DFT results

1. ordered Cs0.8K0.2F (space group C2/m): DFT (PBEsol) m_e* 0.41 m_e
2. ordered W0.5Mo0.5S0.25Se1.75 (space group Cm), -0.75% biaxial strain in the (100) plane: PBE+D3(BJ) maximum distance from W to its first-shell neighbors 2.536 Å, ε_⊥ (normal to the (100) plane) 0.299 %
3. NiPt (space group P2): DFT (PBEsol) net spin moment 0.52 μ_B/atom [lab value: NiPt (disordered, Fm-3m): saturation moment per atom = 0.25 μB (disordered, vibrating sample magnetometer)]
4. GaAlO3 (space group Cm), -3% biaxial strain in the (001) plane: GW (G₀W₀@PBEsol) calculated lowest direct bandgap 5.640 eV [lab value: GaAlO3 (alloy, R-3c): band gap = 6.45 eV (film, XPS energy-loss onset)]
5. LaLuO3 (space group P-3m1): DFT (PBEsol) static relative permittivity 27.2 [lab value: LaLuO3 (perovskite, Pnma): static permittivity = 22 (single crystal)]
6. ordered In0.5Al0.5N (space group Pmc21), +1.6% biaxial strain in the (001) plane: DFT (PBE) a-axis length 3.375 Å, cell length b 5.909 Å, c lattice constant 5.373 Å, density 5.263 g cm⁻³, average nearest-neighbour interatomic distance 1.986 Å, d_min(Al–first shell) 1.904 Å
7. gamma-Zn3P2O8, +4.5% shear strain between [001] and [010]: DFT-LDA calculated lowest direct bandgap 3.939 eV
8. TiMoS4 (space group P-6m2): rev-vdW-DF2 V/N 18.3 A^3/atom